DFT results

compound & symmetry & case & functional & remark & result & lab value \\
\hline
Mg3Zn2O5 & C2/m & -3% uniaxial strain along [001] & PBEsol & - & energy relative to the unstrained cell 7.829 meV/atom; uniaxial stress, positive in tension -8.460 GPa & - \\
tetragonal LaOF & P4/nmm & - & MACE-MPA-0 (machine-learned potential) & - & volume 16.4 Å³/atom & volume 16.32 Å³/atom (diffraction) \\
K2NaNb3Se9 & P3m1 & - & MACE-MPA-0+D3(BJ) (machine-learned potential) & - & volume 26.4 Å³/atom & - \\
Sc2GaN3 & P-3m1 & - & WC & - & electron effective mass 0.40 m_e & - \\
MgZn5O6 & P-4m2 & -1.5% uniaxial strain along [100] & PBE & - & calculated smallest direct gap 0.991 eV & - \\
AlInGa6Sb8 & F-43m & +1% biaxial strain in the (110) plane & r2SCAN & - & volume 30.1 Å³/atom & - \\
TaW2Mo & P2/m & +2.25% biaxial strain in the (001) plane, other dimensions held & EAM (force field) & - & energy relative to the unstrained cell 29.84 meV/atom; mean in-plane stress, positive in tension 12.41 GPa & - \\
MgCd2ZnO4 & Pm & - & PBEsol+D3(BJ) & - & hole mass (harmonic mean over directions) 0.325 m_e & - \\
Ba3ZrSn2O9 & P4/mmm & +1% uniaxial strain along [001] & PET-OMat-S+D3(BJ) (machine-learned potential) & - & energy relative to the unstrained cell 1.043 meV/atom; uniaxial stress, positive in tension 2.279 GPa & - \\
Zn2MnFeF10 & P21/c & - & r2SCAN & - & largest spin moment on one atom 4.280 μB & - \\
Zn5S3Se2 & Cm & +3% uniaxial strain along [001] & r2SCAN & - & lattice constant a 12.92 Å; lattice constant b 3.862 Å; lattice constant c 9.811 Å; density 4.572 g/cm³; mean distance to the nearest neighbour 2.369 Å; shortest distance from S to its first shell of neighbours 2.345 Å & - \\
zirconium trichloride (ZrCl3) & P6_3/mcm & +2% biaxial strain in the (11-20) plane & LDA & doubtful & density of states within about 0.2 eV of the Fermi level 0.440 states/eV per atom & - \\
Ga2Al2N3As & Cm & +1.5% uniaxial strain along [001] & r2SCAN & - & calculated band gap 0.00 eV & - \\
EuBaTi2O6 & P4/mmm & - & PBEsol & - & formation energy -3.27 eV/atom & - \\
InBAsSb & P3m1 & - & r2SCAN & - & volume 23.0 Å³/atom & - \\
yttrium tantalate (YTaO4) & I-4m2 & - & GW (G₀W₀@PBE) & - & calculated band gap 4.16 eV & YTaO4 (phase not stated): optical gap 5.0 eV (luminescence excitation spectrum) \\